DFT results

1. Pd2CeP2 [I4/mmm, no. 139]: r2SCAN magnetisation 0.12 T, spin polarisation at Fermi level 21 %; vs experimental value: saturation moment per atom 0.386 μB (ThCr2Si2-type tetragonal, single crystal, VSM magnetometry)
2. MnVB4 [P6/mmm, no. 191]: r2SCAN magnetisation 0.55 T, spin polarisation at Fermi level -45 %